LDA predicts that the point defect $\mathrm{I_{Br}}$ in a sheet of gold bromide AuBr (1 out of 18) (remark: doubtful) has an E$_{vac}$ − E$_{CBM}$ of 3.1 eV. LDA gives a 2D form of monoclinic titanium vanadium sulfide TiVS$_{4}$ (P2/m) (1 monolayer) an E$_{vac}$ − E$_{F}$ of 5.8 eV. PBE+D3(BJ) predicts that the (110) surface plane of chalcopyrite CuInSe$_{2}$ (thickness t = 4.1 Å) has an ionisation energy of 5.0 eV. As measured, CuInSe2 (I-42d) has an ionisation energy of 5.65 eV (single crystal, (011) face, photoelectron spectroscopy). r2SCAN predicts that a neutral K vacancy (8-fold site) in K2PO3F (Pnma) (28-atom cell, from the pure elements) has an E$_{form}$ of 5.2 eV. MACE-MPA-0 (machine-learned potential) gives hexagonal yttrium scandium boride Y$_{3}$ScB$_{8}$ (P6/mmm) a ΔE$_{f}$ of -0.6 eV atom⁻¹. PBE+D3 predicts that a 2D form of 2H-S$_{2}$Sn (P$\bar{3}$m1) (1 monolayer) has an ionisation energy of 6.8 eV. Measurements on S2Sn (P-3m1) find an ionisation energy of 6.44 eV (single crystal, 300 K, slight surface contamination, possible band bending, XPS). PBEsol gives the (100) surface plane of orthorhombic vanadium tungsten nitride VWN$_{2}$ (Imm2) (thickness t = 8.4 Å) a N(E) within ~0.2 eV of E$_{F}$ of 0.422 states/eV per atom. SevenNet-l3i5 (machine-learned potential) predicts that the point defect $\mathrm{Al_{Ga}}$ in orthorhombic ordered In$_{0.75}$Ga$_{0.25}$P (Amm2) (1 out of 4) has a substitution energy E$_{sub}$ of -0.5 eV. RPBE predicts that the (001) surface of rutile MoO2 (P42/mnm) (7.9 Å film) (remark: doubtful: the cells may differ in a second way, such as a distortion that only some of them made, so their differences needn't come from the stated change) has a total magnetic moment per atom of 0.0 μ_B/atom. PBEsol gives hexagonal RhCo intermetallic (P$\bar{6}$m2) (remark: doubtful: it includes the strain energy of another functional's geometry) a ΔE$_{f}$ of 0.1 eV atom⁻¹. r2SCAN predicts that the point defect $\mathrm{I_{As}}$[0] (site 2 of 2) in monoclinic As$_{3}$ClI$_{2}$Sn$_{6}$ (C2/m) (supercell size: 36 atoms) has a N(E) within ~0.4 eV of E$_{F}$ of 0.193 states/eV per atom. PBEsol gives a (100) film of Fe4Co (about 11 Å thick ({211} on the underlying cubic axes)) an E$_{vac}$ − E$_{F}$ of 4.3 eV. PBE gives hexagonal ordered MgSe$_{0.5}$Te$_{0.5}$ (P$\bar{6}$m2) (remark: doubtful) a one-third of the trace of the high-frequency dielectric tensor of 7.868 and a long-wavelength refractive index n$_{∞}$ averaged over polarisation directions of 2.805. MACE-MPA-0 (machine-learned potential) predicts that rhombohedral TiTaCo$_{8}$Cu$_{2}$ intermetallic (R3m) has a bulk modulus B of 208 GPa. PBE0 gives rhombohedral AgO$_{3}$Sb (R$\bar{3}$c) a calculated band-gap energy of 1.3 eV. Measurements on AgO3Sb (phase not stated) find a band gap of 2.58 eV. spline MEAM (force field) predicts that the (111) surface plane of Mo (thickness t = 5.5 Å) has a surface energy of 3.2 J/m2. Experimentally, Mo (Im-3m) has a mean surface energy of 3 J/m².